{"formula": "ScInO3", "sg": "R3c", "xc": "HSE06", "calculated VBM–CBM gap [eV]": 4.44}
{"formula": "hexagonal B2S3", "sg": "P-6c2", "observed": "B2S3 (P21/c): volume 20.04 Å³/atom (diffraction)", "xc": "vdW-DF3-opt2", "atomic volume [Å³ per atom]": 18.3}